A15 V<sub>3</sub>Co; hybrid DFT (HSE06); mean atomic volume: 12.1 Å³ per atom
Lu<sub>2</sub>Pt<sub>5</sub>Si<sub>2</sub> (space group P4/mmm, #123); hybrid DFT (HSE06); mean atomic volume: 16.7 Å³ per atom
HfIrSi<sub>5</sub> (space group P4/mmm, #123); PET-MAD-S 1.6 (machine-learned potential); mean atomic volume: 15.7 Å³ per atom
VFe2Pt2 (space group C2/m), -2% uniaxial strain along [010]; PET-OMat-S (machine-learned potential); mean atomic volume: 13.6 Å³ per atom
nickel (space group R-3m, #166); PET-OMat-S (machine-learned potential); mean atomic volume: 10.8 Å³ per atom; vs observed: Ni (Fm-3m): volume 10.94 Å³/atom (293 K, diffraction)
Na2BeSnP2 (space group P3m1); DFT (PBEsol); mean atomic volume: 21.0 Å³ per atom
Na4Al3Ge (space group Pmm2); DFT (r2SCAN); mean atomic volume: 22.8 Å³ per atom
ordered In<sub>0.6</sub>Al<sub>0.4</sub>Sb<sub>0.6</sub>As<sub>0.4</sub> (space group Cm, #8), (001)-plane biaxial strain: -1%; MACE-MPA-0 (machine-learned potential); mean atomic volume: 30.2 Å³ per atom
FrAg<sub>2</sub>CuS<sub>2</sub> (space group C2/m, #12); hybrid DFT (HSE06); mean atomic volume: 33.2 Å³ per atom
cubic CaSiO3 perovskite (space group Pm-3m); MACE-MPA-0 (machine-learned potential); mean atomic volume: 9.4 Å³ per atom; vs observed: CaSiO3 (P-1): volume 13.23 Å³/atom (diffraction)
Sn3S2Se2Te2 (space group P3m1); r2SCAN+D3(BJ) (remark: doubtful); mean atomic volume: 27.2 Å³ per atom
AgAlSiS4 (space group C2); PET-OMAD-S (machine-learned potential); mean atomic volume: 21.3 Å³ per atom
pyrite-type iridium dioxide, (001)-plane biaxial strain: -3%; DFT (PBEsol); mean atomic volume: 9.4 Å³ per atom; vs observed: unstrained IrO2 (P42/mnm): volume 10.68 Å³/atom (diffraction)
MgPtO3 (space group P6322); DFT (PBEsol); mean atomic volume: 11.5 Å³ per atom
CuSi (space group Immm); MACE-MPA-0 (machine-learned potential); mean atomic volume: 14.2 Å³ per atom
rutile-type tungsten(IV) oxide, under 4.5 GPa; optB88-vdW; mean atomic volume: 11.1 Å³ per atom; vs observed: WO2 (P21/c) at ambient pressure: volume 11.09 Å³/atom (diffraction)